We ran r2SCAN on TiAu4 in I4/m (+2% biaxial strain in the (001) plane, other dimensions held) and found that its average nearest-neighbor distance ⟨d<sub>NN</sub>⟩ is 2.831 angstrom, its min. Au–1NN distance is 2.822 angstrom and its distance from Au to its farthest first-shell neighbor is 3.114 angstrom.
When KAg2PCl6 in R3 is calculated with r2SCAN50, the calculated lowest direct band-gap energy E<sub>dir</sub> is 6.832 eV.
We ran LDA on F<sub>3</sub>PtTl in Pm-3m, no. 221 and found that its calculated bandgap energy is 0.00 eV.
We ran PBEsol on CrPt<sub>5</sub> in P4/mmm, no. 123 (-1% biaxial strain in the (001) plane) and found that its cell length a is 2.680 angstrom, its c-axis length is 11.90 angstrom, its crystallographic density D<sub>x</sub> is 19.97 g cm⁻³, its average nearest-neighbor distance ⟨d<sub>NN</sub>⟩ is 2.640 angstrom, its min. Pt–1NN distance is 2.600 angstrom and its distance from Pt to its farthest first-shell neighbor is 2.837 angstrom.
When Au2In2Bi in P3m1 (on the lattice of Au2In2Sb) is calculated with PBEsol, the average DOS within approximately ±0.2 eV of the Fermi level is 0.416 states/eV per atom.
When C<sub>6</sub>H<sub>3</sub>Br<sub>3</sub> in C2/c, no. 15 is calculated with r2SCAN+D3(BJ) (remark: doubtful), the electron effective mass is 1.29 mₑ.
When cubic lanthanum indium oxide is calculated with PBEsol+D3, the median of the optical transition energies is 6.467 eV.
When Ir<sub>5</sub>Sc<sub>4</sub>Y in P4/mmm, no. 123 is calculated with PBEsol (remark: without LO-TO splitting), the highest optical phonon frequency at Γ is 335 cm⁻¹.
We ran HSE06 on IrPSb in P2<sub>1</sub>/c, no. 14 (+1.6% biaxial strain in the (001) plane) (remark: doubtful) and found that its hole conductivity effective mass (directional harmonic mean) is 0.304 mₑ.
We ran r2SCAN on As<sub>3</sub>BGa<sub>4</sub>N<sub>2</sub> in R3m, no. 160 and found that its crystallographic density D<sub>x</sub> is 5.313 g cm⁻³, its average nearest-neighbor distance ⟨d<sub>NN</sub>⟩ is 2.095 angstrom, its cell length a is 3.636 angstrom, its c-axis length is 44.43 angstrom and its average distance from the As site to the atoms in its nearest-neighbour shell is 2.326 angstrom.
In experiments on NaH (Fm-3m), the volume is 14.53 Å³/atom (diffraction). When rock-salt sodium hydride is calculated with PBEsol, the volume is 13.8 Å^3/atom.
We ran OFR2 on AsBi<sub>2</sub>Cd<sub>6</sub>Ti<sub>15</sub> in Fmmm, no. 69 and found that its average DOS within approximately ±0.4 eV of the Fermi level is 0.997 states/eV per atom.
When Cd<sub>2</sub>O<sub>6</sub>WZn in P2<sub>1</sub>/c, no. 14 (+3% shear strain between [001] and [010]) is calculated with optB88-vdW, the calculated lowest direct band-gap energy E<sub>dir</sub> is 2.494 eV.
When C<sub>4</sub>H<sub>6</sub>N<sub>4</sub>O<sub>3</sub>Se<sub>2</sub> in P-1, no. 2 (-1.6% biaxial strain in the (100) plane) is calculated with r2SCAN+D3(BJ)-ATM, the volume is 11.1 Å^3/atom.
We ran PET-OMat-S (machine-learned potential) on Ga5P4Sb in R3m and found that its compression modulus is 65 GPa.
When CFe<sub>2</sub>Ge<sub>2</sub>HfY in Cm, no. 8 is calculated with PET-OMat-S (machine-learned potential), the volume is 15.1 Å^3/atom.